Compound	Symmetry	Method	Result	experiment
monoclinic Gd2Fe17B2	C2/m, #12	PBE+U	ΔEf -0.05 eV/atom	-
cubic strontium hafnium oxide	Pm-3m, #221	TPSS	ΔEf -3.43 eV/atom	SrHfO3 (Pnma): formation enthalpy -1784 kJ/mol (298 K, Kubaschewski's thermochemical tables)
trigonal ZrSSe	P3m1, #156	r2SCAN+rVV10	average electron effective mass 0.62 mₑ	-
rhombohedral RuCoSi4	R-3m, #166	PBE	V/N 14.1 A^3/atom	-